Calculations on Cd4 Na1 P3 (R$\bar{3}$m, No. 166) with AMSET without the carriers' screening of phonons (r2SCAN's bands fitted to HSE06's, with spin-orbit coupling) yield a fraction of electron scattering due to polar phonons in the pure crystal at 900 K of 97 %, an n-type power factor anisotropy at 900 K (AMSET, best-axis peak over worst-axis value at the same doping) of 11.5, an AMSET-calculated best-axis power factor (PF) at 900 K, maximized over electron concentration of 10.3 μW/(cm K²), an electrical conductivity at an electron concentration of 10¹⁹ cm⁻³ and 900 K (AMSET) of 108 S/cm and an AMSET-calculated mobility at 900 K for an electron concentration of 10¹⁹ cm⁻³ of 67 cm² V⁻¹ s⁻¹.
With r2SCAN+rVV10, we obtain for AgZnGaTe3 (Cm) an E$_{form}$ of -0.36 eV per atom.
With r2SCAN, we obtain for the (0 0 1) face of gudmundite (FeSbS) (non-spin-polarized) a surface energy σ of 1.11 J/m2.
Calculations on Co1 Ge1 La1 (P4/nmm, No. 129) with r2SCAN yield a B$_0$ of 62 GPa.
With r2SCAN, we obtain for B2 Er2 Na2 O10 Te1 (P2$_1$/c, No. 14) (remark: 4f moments left out) a net magnetization of 0.00 μ_B/atom.
With full matrix elements in PBEsol, on HSE06's bands, we obtain for BeGeP2 (I-42d) a μ$_h$ from full matrix elements of 420 cm² V⁻¹ s⁻¹.
With isotropic Eliashberg theory in r2SCAN, we obtain for As2 Se1 Y3 (Immm, No. 71) a r2SCAN-based isotropic Migdal–Eliashberg critical temperature corrected for spin-orbit interaction where applicable of 0.0 K.
With r2SCANh, we obtain for Au1 O6 Tb3 (P$\bar{1}$, No. 2) a V/N of 13.6 Å³ per atom.
Calculations on Cs1 H4 N2 O2 P1 (P4$_3$2$_1$2, No. 96) with HSE06 yield a calculated band-gap energy of 6.36 eV.
Calculations on orthorhombic ZnAs with r2SCAN yield a BTE-calculated LTC along the a axis at 300 K using r2SCAN of 2.87 W/m·K, a lattice thermal conductivity along the b axis at 300 K (BTE, r2SCAN) of 3.56 W/m·K, a κ$_L$,c(300 K) from DFT (r2SCAN) + phonon BTE of 3.47 W/m·K, a phonon MFP at 50% of cumulative κ$_L$ at 300 K from the Boltzmann transport equation with r2SCAN of 88.0 nm, a Tr(κ$_L$)/3 of the isotopically pure material at 300 K (BTE, r2SCAN functional) of 3.32 W/m·K and a 4ph scattering rate Γ$_{4ph}$ normalised by the total rate for heat-carrying modes at 300 K (BTE with r2SCAN force constants) of 8.0 %. Measurements on it find a thermal conductivity of 2 W/(m K) (295 K, total conductivity measured at 2-400 K).
With r2SCAN+rVV10, we obtain for Ca3N (P-3m1) a second-largest principal plasma energy ħω_p as a fraction of the largest of 1, a solar absorptance of a flat surface of 52 %, a visible light transmittance of a film 10 nm thick of 65 %, a plasmonic figure of merit −ε′/ε″ at 1064 nm of 0.66, a power reflection coefficient at 1064 nm of 70 % and a difference in reflectivity between polarization directions at a wavelength of 1064 nm of 42 points.
Calculations on Ge1 Rb1 S3 Tl1 (C2/m, No. 12) with G0W0@r2SCAN (with r2SCAN's spin-orbit coupling added) yield a minimum vertical band gap from one-shot GW with spin-orbit coupling of 3.61 eV and a lowest direct bandgap relative to the fundamental bandgap (one-shot GW with spin-orbit interaction) of 0.38 eV.
With at 0 K, r2SCAN, we obtain for CaNdAlO4 (I4mm) a largest clamped electro-optic coefficient of 3.06 pm/V, a highest ratio of constant-strain n³r to relative permittivity along the field of 1.52 pm/V and a clamped Pockels figure of merit n³r maximised over direction of 24.4 pm/V.
Calculations on Sr2V3O8 (C2/m) (temperature: 300, mass of: Sr, mass: 40.1) with Boltzmann equation in r2SCAN+U, with Sr's mass set to 40.1 yield a r2SCAN+U BTE mode-averaged phonon linewidth normalized by frequency at 300 K with mass substitution on one element of 8.50 %.
With Eliashberg theory (on r2SCAN's linear response, with PBEsol's spin-orbit correction), we obtain for Ta3Nb2 (I4/mmm) a linear specific heat coefficient γ$_{el}$ (r2SCAN, incl. any SOC correction) of 33.23 mJ/(mol K²), a T$_c$ (anisotropic Eliashberg, r2SCAN, any SOC correction included) of 11.6 K, an electron-phonon coupling parameter λ$_{el}$-ph of 1.16, a superconducting critical temperature T$_c$ from the isotropic Eliashberg equations of 11.4 K, a superconducting gap variation across the Fermi surface (r2SCAN, SOC-corrected where applicable) of 21 % and a clean-limit London penetration depth of 37 nm. In the lab, Nb0.4Ta0.6 (alloy, Im-3m) shows a superconducting temperature of 5.31 K.
Calculations on the (11-23) surface of Hg4TeSe3 (R3m) with r2SCAN+rVV10 yield a surface energy σ of 0.31 J/m2.
With r2SCAN+rVV10, we obtain for the (013) surface of Ca2Sb2O7 (Imma) (remark: may be polar) a surface energy σ of 1.86 J/m2.
With r2SCAN, we obtain for Ba1 Co1 O2 (P3$_1$21, No. 152) a V/N of 16.6 Å³ per atom. When it is measured, the volume is 16.62 Å³/atom (diffraction).
With G0W0@r2SCAN (with r2SCAN's spin-orbit coupling added), we obtain for Al4 Ga1 Sb5 (Imm2, No. 44) a minimum vertical band gap from one-shot GW with spin-orbit coupling of 1.76 eV and a lowest direct bandgap relative to the fundamental bandgap (one-shot GW with spin-orbit interaction) of 0.20 eV.
Calculations on Ca2 Mg1 Sr1 (P4mm, No. 99) with r2SCAN yield a net magnetization of 0.00 μ_B/atom.
With the Boltzmann equation for a metal (r2SCAN, scaled by Ziman's formula, with PBEsol's spin-orbit correction), we obtain for Y2AuTe (Cmcm) an electrical resistivity due to phonon scattering at 77 K in the Ziman approximation, using r2SCAN with any correction for spin-orbit interaction of 13.11 μΩ·cm.
Calculations on Ta2NiS4 (P-3m1) with r2SCAN+rVV10 yield a calculated band-gap energy of 0.00 eV.
With r2SCAN+rVV10, we obtain for Ca3BiO (Pm-3m) a B$_0$ of 54 GPa.
Calculations on Ni1 O4 Se1 (Cmcm, No. 63) with r2SCAN yield a highest magnetic moment on any atom of 1.66 Bohr magnetons, a magnetization of 0.00 T and an E(lowest non-FM order) − E(FM) of -21 meV per magnetic atom.
With r2SCANh, of the electrons alone, at long wavelengths, we obtain for Sr6CaHf(BO3)6 (R-3) a birefringence magnitude of 0.020 and a refractive index n of 1.718.
Calculations on Cu1 Ga1 Se3 Zn1 (Cm, No. 8) with HSE06 yield a V/N of 22.5 Å³ per atom.
With r2SCAN, we obtain for N5 Zr8 (P$\bar{4}$m2, No. 115) a line resistivity at 8 nm linewidth and 300 K (square cross-section, r2SCAN with any spin-orbit coupling correction) of 50.7 μΩ·cm, a r2SCAN Drude scattering time τ of electrons at 300 K, including any SOC correction of 8.8 fs, an electrical resistivity due to phonon scattering at 77 K in the Ziman approximation, using r2SCAN with any correction for spin-orbit interaction of 5.98 μΩ·cm, a r²SCAN intraband plasma frequency with spin-orbit coupling correction, if any of 3.16 eV, a phonon-limited TCR at 300 K (r2SCAN, including any SOC correction) of 0.421 % per K and a ratio of worst-direction to best-direction resistivity in r2SCAN, after any SOC correction of 1.91.
Calculations on As3 K1 Pd5 (Cmcm, No. 63) with r2SCAN yield a shear modulus of 36 GPa and an elastic modulus of 95 GPa.
Calculations on N2 Sr1 Ti1 (P4/nmm, No. 129) with r2SCAN yield a shear modulus of 56 GPa and an elastic modulus of 148 GPa.
Calculations on Gd1 Na1 O4 Ti1 (Pbcm, No. 57) with r2SCAN yield a shear modulus of 53 GPa and an elastic modulus of 139 GPa.
With r2SCAN+rVV10, we obtain for α-As$_2$Te$_3$ a density of 6.03 g/cm³, an E$_{compound}$ − E$_{competing}$ phases of -8 meV atom⁻¹ and a cohesive energy of 2.72 eV per atom. Measurements on it find a density of 6 g/cm³ (300 K) and a cohesive energy of 2.64 eV per atom (heats of formation).
With Boltzmann equation in r2SCAN+rVV10, we obtain for C1 Mg1 N2 (R$\bar{3}$m, No. 166) a coherence fraction κ$_C$/(κ$_P$ + κ$_C$) at 300 K from r2SCAN BTE calculations of 1.23 %, a highest-to-lowest directional ratio of lattice thermal conductivity κ$_l$ at 300 K obtained by solving the BTE with r2SCAN force constants of 1.09, a lowest principal lattice thermal conductivity at 300 K from the phonon Boltzmann equation with r2SCAN force constants of 25.35 W/m·K, an average phonon linewidth-to-frequency ratio at 300 K from the Boltzmann transport equation with r2SCAN of 1.12 % and a direction-averaged lattice contribution to the thermal conductivity at 300 K from Boltzmann transport theory at the r2SCAN level of 26.15 W/m·K.